Calculated properties

Formula, Space group, Case, Method, Remark, Result, measured
orthorhombic GaAlNP, Pmc2₁, "+1.5% equibiaxial strain in (001), other strain components zero", GGA-PBEsol, -, strain energy Es 5.707 meV per atom; average of the two in-plane principal stresses (tension taken as positive) 4.000 GPa, -
gallium monosulfide (GaS), -, "two-dimensional crystal, strained -3% along both in-plane axes", GGA-PBEsol, doubtful, average nearest-neighbor distance ⟨dNN⟩ 2.303 Å; shortest Ga–neighbor distance in the first coordination shell 2.303 Å, -
PtPdSe4, P21/c, -, GGA-PBEsol, -, unit-cell parameter a 7.771 Å; b-axis length 5.734 Å; lattice constant c 5.864 Å; ρ 7.847 g/cm³; average nearest-neighbor distance ⟨dNN⟩ 2.421 Å; lattice angle β of the conventional cell 90.70 degrees, -
monoclinic GeSiO₄, P2₁, -, PBE0@PBE, -, computed energy gap 6.88 eV, -
trigonal MgZn₃S₄, P3m1, "(0001) biaxial strain, ε = +0.75%", GGA-PBEsol, -, strain component in the direction normal to (0001) -0.501 %, -
Mn3Al, I4/mmm, -1% biaxial strain in the (001) plane, optB86b-vdW, -, net magnetization 0.37 μB per atom, -
tetragonal bismuth tetrathiophosphate (BiPS₄), I4̄, -, HSE03, -, computed minimum direct energy gap 1.706 eV, -
tetragonal CsSnI₂Br, P4/mmm, -, DFT-LDA, without LO-TO splitting, highest-frequency Γ mode without LO–TO splitting 78 1/cm, -
monoclinic silver(I) phosphate (Ag₃PO₄), C2/c, at the lattice parameters of Ag₃VO₄, GGA-PBE, -, average nearest-neighbor distance ⟨dNN⟩ 1.820 Å; mean P-site bond distance (CN = 4) 1.571 Å, -
trigonal WMoN₂, P3m1, "P3m1-ordered, unlike-pair fraction 12%", GGA-PBEsol, -, enthalpy of formation -0.51 eV per atom, -
tetragonal Ba₂ScNbO₆, P4/mmm, at the lattice parameters of Sr₂ScNbO₆, r²SCAN, -, average nearest-neighbor distance ⟨dNN⟩ 2.142 Å; mean Ba-site bond distance (CN = 12) 2.875 Å, -
Pb4S2SeTe, Pm, -, rev-vdW-DF2, -, enthalpy of formation -0.53 eV per atom, -
orthorhombic Mn₂CoNi, Pmmm, "(001) biaxial strain, ε = -1%", GGA-PBEsol, -, DOS within ~0.4 eV of EF 1.259 states/eV per atom; largest local spin magnetic moment μ_spin 2.077 μ_B; strain energy Es 3.078 meV per atom; average of the two in-plane principal stresses (tension taken as positive) -4.853 GPa, -
trigonal lanthanum(III) oxide (La₂O₃), P3̄m1, "(101̄0) biaxial strain, ε = -1.2%", PET-MAD-S 1.6 (machine-learned potential), without LO-TO splitting, highest-frequency Γ mode without LO–TO splitting 451 1/cm, "unstrained La2O3 (P-3m1): highest zone-centre phonon = 408 cm⁻¹ (single crystal, Raman spectroscopy)"
LaLuS3, C2/m, -, MACE-MPA-0 (machine-learned potential), -, enthalpy of formation -2.02 eV per atom, -
trigonal Sn₂SeTe₃, P3m1, -, rVV10, -, volume per atom 32.3 Å^3/atom, -